DFT results

| Crystal | Space group | System | Theory | Remark | Result | experiment |
|---|---|---|---|---|---|---|
| Nb<sub>6</sub>TaN<sub>7</sub> | P-6m2 | - | WC | doubtful: it includes the strain energy of another functional's geometry | energy of formation -1.33 eV/atom | - |
| BiSi<sub>2</sub>NbO<sub>8</sub> (100) | I-4m2 | 3.4-Å-thick slab | DFT-PBE | doubtful: it includes the strain energy of another functional's geometry | surface energy 0.63 J/m2 | - |
| PdCo<sub>5</sub>FeMn | P4/mmm | - | DFT-PBEsol | - | volume 11.0 Å³/atom | - |
| ilmenite CdSnO3 | R-3 | (0001) surface, 15.0 Å film | DFT-PBEsol | - | electron affinity 5.00 eV | - |
| Al<sub>3</sub>ScO<sub>6</sub> | R3 | neutral vacancy on the Sc sublattice (VSc), 40-atom supercell, elemental reference states | r²SCAN+rVV10 | doubtful: it includes the strain energy of another functional's geometry | defect formation energy 13.52 eV | - |
| Nb<sub>2</sub>TiZrN<sub>4</sub> (010) | C2/m | 7.8-Å-thick slab | rev-vdW-DF2 | - | density of states within about 0.2 eV of the Fermi level 0.583 states/eV per atom | - |
| ScSbSeTe<sub>2</sub> | R3m | two-dimensional (2D) nanosheet, N = 2 layers | PBE+D3(BJ) | - | cleavage energy 0.61 J/m2 | - |
| cuprite Cu<sub>2</sub>O (111) | - | 4.9-Å-thick slab | SevenNet-l3i5+D3(BJ) (machine-learned potential) | - | surface energy 1.16 J/m2 | - |
| TiAgGe | - | (10-10) slab, slab thickness of about 12 Å, indexed in the ordered cell, Ag atoms nearest the surface replaced with Tl | DFT-r2SCAN | - | net moment 0.32 μB/atom | - |
| fcc Co (111) | - | 6.1-Å-thick slab | RPBE | - | density of states within about 0.2 eV of the Fermi level 1.273 states/eV per atom; spin polarisation near the Fermi level -76.95 %; largest spin moment on one atom 1.844 μB | - |
| PdIrGe<sub>2</sub> | Pmc2<sub>1</sub> | - | DFT-r2SCAN | - | lattice constant a 3.636 Å; lattice constant b 6.265 Å; lattice constant c 5.576 Å; density 11.61 g/cm³; mean distance to the nearest neighbour 2.473 Å; shortest distance between two atoms 2.468 Å | - |
| stishovite (SiO<sub>2</sub>) | - | (100)-oriented surface, 10.5-Å-thick slab | DFT-PBEsol | - | ionization energy 8.60 eV | SiO2 (amorphous): ionisation energy = 9.4 eV |
| L12 Zn<sub>3</sub>Ti | Pm-3m | - | optB86b-vdW | doubtful: it includes the strain energy of another functional's geometry | energy of formation -0.20 eV/atom | - |
| Sb2Se3 | Pnma | sheet, 4 layers | PBE+D3(BJ) | - | ionization energy 4.98 eV | Sb2Se3 (orthorhombic, Pbnm setting, Pnma): ionisation energy = 5.13 eV ((100) face, XPS valence band edge and secondary electron cut-off) |
| Tl<sub>9</sub>Sb<sub>2</sub>AsS<sub>9</sub> | P3m1 | - | DFT-PBE | - | volume 30.1 Å³/atom | - |
| V<sub>3</sub>Ta<sub>2</sub>Si (10-10) | P6<sub>3</sub>/mmc | 12.7-Å-thick slab | DFT-PBEsol | - | mean distance to the nearest neighbour 2.512 Å; distance between the film's outermost nuclei 11.44 Å; shortest distance between two atoms 2.036 Å | - |
| anatase-type ZrO2 | I41/amd | - | SevenNet-0+D3(BJ) (machine-learned potential) | - | volume 14.7 Å³/atom | ZrO2 (P21/c): volume = 11.73 Å³/atom (298 K, diffraction) |
| Ni<sub>7</sub>Pt<sub>5</sub>Mn<sub>4</sub> | Cmm2 | - | DFT-PBEsol | - | density 13.43 g/cm³; mean distance to the nearest neighbour 2.540 Å; lattice constant a 7.266 Å; lattice constant b 7.405 Å; lattice constant c 7.381 Å; mean distance from Mn to its 12 nearest neighbours 2.600 Å | - |
| TiHfO<sub>4</sub> (100) | I-4m2 | 7.8-Å-thick slab | DFT-PBE | doubtful: it includes the strain energy of another functional's geometry | surface energy 0.63 J/m2 | - |
| MnB<sub>2</sub> | P6/mmm | Ti-for-Mn substitution (TiMn), 1/8 substitution | DFT-PBE | not the ground state | density of states within about 0.4 eV of the Fermi level 0.397 states/eV per atom; spin polarisation near the Fermi level 2.27 %; net spin moment of the cell 12.61 μB; largest spin moment on one atom 2.067 μB | - |
| Al<sub>6</sub>PN<sub>5</sub> | Cm | - | SevenNet-l3i5 (machine-learned potential) | - | volume 11.9 Å³/atom | - |
| Co2PBr | P-6m2 | (11-20) surface, 9.8 Å film | DFT-PBEsol | doubtful: it includes the strain energy of another functional's geometry | surface energy 1.17 J/m2 | - |
| TiNbCo4 | F-43m | - | DFT-PBE | - | lattice constant a 6.690 Å | - |
| Bi₂SSeTe | R3m | 2D slab, 1 layer thick | PBE+D3(BJ) | - | energy of formation -0.30 eV/atom | - |